Compound & Symmetry & Case & Functional & Remark & Result & measured \\
\hline
ordered GaSb$_{0.25}$P$_{0.75}$ & P$\bar{4}$3m & in the unit cell of Al$_{4}$SbP$_{3}$ & DFT (PBEsol) & - & mean distance to the nearest neighbour 2.422 Å; mean distance from the Ga site to its 4 nearest neighbours 2.442 Å & - \\
ordered Al$_{0.75}$In$_{0.25}$N & Pm$\bar{3}$m & - & DFT (r2SCAN) & - & volume 9.6 Å³ per atom & - \\
CuGaSe$_{2}$ & P3m1 & - & WC & - & density of states within about 0.2 eV of the Fermi level 0.144 states/eV per atom & - \\
HfV$_{2}$Si$_{3}$C$_{6}$ & P31m & - & MACE-MPA-0 (machine-learned potential) & - & shear modulus (Hill average) 79.92 GPa; Young's modulus (Hill average) 210.2 GPa; elastic constant C11 321.2 GPa; elastic constant C12 138.9 GPa; elastic constant C13 135.5 GPa; elastic constant C33 255.4 GPa & - \\
CuO & P42/mmc & on the lattice of AgO & DFT (PBE) & - & density of states within about 0.2 eV of the Fermi level 0.616 states/eV per atom; mean Fermi velocity 2.765 10⁵ m/s & - \\
Na2InMnF8 & Cmcm & - & PBE+U & - & largest spin moment on one atom 3.830 μB & - \\
In$_{4}$PAs$_{2}$Sb & Pmm2 & - & DFT (PBEsol) & - & density 5.448 g/cm³; mean distance to the nearest neighbour 2.640 Å; lattice constant a 4.349 Å; lattice constant b 4.349 Å; lattice constant c 12.28 Å; mean distance from the In site to its 4 nearest neighbours 2.663 Å & - \\
CaCdZnS$_{3}$ & P3m1 & (0001) in-plane biaxial strain of +2% & GW (G0W0@PBE) & - & calculated band gap 2.40 eV & - \\
AgIn3 & Cmmm & - & DFT (PBE) & doubtful: it includes the strain energy of another functional's geometry & formation energy 0.06 eV per atom & - \\
perovskite RbMnF3 & Pm-3m & -1.5% biaxial strain in the (001) plane & DFT (PBEsol) & doubtful & hole mass (harmonic mean over directions) 2.679 m_e & - \\
Ta$_{3}$Al$_{5}$ & Pmmm & sheared by +1.5% between the [010] and [001] axes & PET-MAD-S 1.6 (machine-learned potential) & - & energy relative to the unstrained cell 1.112 meV/atom; shear stress 1.373 GPa & - \\
TaNbO$_{5}$ & Pmc2$_{1}$ & +1.5% strain along [010], no Poisson relaxation & AM05 & doubtful & hole mass (harmonic mean over directions) 4.956 m_e & - \\
PtAgCu$_{3}$ & R3m & (11$\bar{2}$0) in-plane biaxial strain of +2.4% & MACE-MPA-0 (machine-learned potential) & - & volume 14.5 Å³ per atom & - \\
MoSiC$_{2}$ & P3m1 & - & DFT-LDA & - & density of states within about 0.2 eV of the Fermi level 0.410 states/eV per atom & - \\
MgZn2Te3 & Imm2 & - & DFT (PBE) & doubtful: it includes the strain energy of another functional's geometry & formation energy -0.59 eV per atom & - \\
ordered In$_{0.5}$Al$_{0.5}$N & P3m1 & under uniaxial strain of +0.75% in the [0001] direction & DFT-LDA & - & calculated smallest direct gap 0.946 eV & In0.5Al0.5N (alloy, wurtzite, P63mc): optical gap = 2.56 eV (film, sputtered on sapphire, degenerate n-type 10^20-10^21 cm-3, Burstein-Moss shifted) \\
C15 TaV$_{2}$ & Fd$\bar{3}$m & under uniaxial strain of +2% in the [001] direction & DFT (r2SCAN) & without LO-TO splitting & highest zone-center phonon 355 cm⁻¹ & - \\
Ba2InSbS5 & Cmc21 & - & DFT (PBEsol) & - & electron effective mass 0.28 electron masses & - \\
ordered W$_{0.75}$Mo$_{0.25}$Si$_{2}$ & P2/m & (010) in-plane biaxial strain of +1.5% & DFT (r2SCAN) & - & lattice constant a 4.584 Å; lattice constant b 4.520 Å; lattice constant c 7.968 Å; density 8.773 g/cm³; mean distance to the nearest neighbour 2.607 Å; shortest distance from Mo to its first shell of neighbours 2.608 Å & - \\
γ-TaNO & - & (001) in-plane biaxial strain of -1.6% & DFT (r2SCAN) & - & longest distance from O to its first shell of neighbours 1.951 Å; strain normal to the (001) plane 1.028 % & - \\
Hg2STe & P3m1 & +1% biaxial strain in the (0001) plane & WC & - & energy relative to the unstrained cell 1.158 meV/atom; mean in-plane stress, positive in tension 0.740 GPa & - \\
W$_{2}$CSi & R$\bar{3}$m & under an applied pressure of 1.5 GPa & DFT (r2SCAN) & - & change in volume -0.552 % & - \\
GeSiN$_{2}$O & Cc & - & HSE06@PBE & - & calculated smallest direct gap 5.434 eV & - \\
L12 Nb$_{3}$Si & - & - & DFT (PBEsol) & doubtful & density of states within about 0.2 eV of the Fermi level 0.955 states/eV per atom & - \\
BN & Fmm2 & - & GW (G0W0@PBE) & - & calculated band gap 4.92 eV & BN (hexagonal, P63/mmc): band gap = 6.4 eV (approximate) \\
MnIrB$_{2}$P$_{2}$ & P1 & under an applied pressure of 4 GPa & DFT (PBE) & doubtful: the cells may differ in a second way, such as a distortion that only some of them made, so their differences needn't come from the stated change & density of states within about 0.2 eV of the Fermi level 0.153 states/eV per atom & - \\
GeSi$_{2}$N$_{4}$ & Cc & under uniaxial strain of +0.8% in the [100] direction & DFT (PBE) & - & lattice constant a 6.630 Å; lattice constant b 9.367 Å; lattice constant c 5.727 Å; density 4.228 g/cm³; mean distance to the nearest neighbour 1.764 Å; shortest distance from Si to its first shell of neighbours 1.730 Å & - \\
CsCl-type LiPb & - & - & PET-OMAD-S (machine-learned potential) & - & volume 21.6 Å³ per atom & volume = 21.84 Å³/atom (diffraction) \\
AgInSSe & Cc & in the unit cell of AgGaSSe & mBJ & - & calculated band gap 1.51 eV & - \\
Rh$_{2}$P & Pnma & - & vdW-DF-C09 & doubtful & density of states within about 0.4 eV of the Fermi level 0.636 states/eV per atom & - \\
Mg$_{4}$HfSnSi$_{2}$N$_{8}$ & P1 & - & DFT (PBEsol) & doubtful & hole mass (harmonic mean over directions) 2.693 m_e & - \\
Hf$_{3}$W$_{3}$Si$_{2}$C$_{4}$ & P3m1 & - & DFT (PBE) & doubtful: it includes the strain energy of another functional's geometry & formation energy -0.36 eV per atom & - \\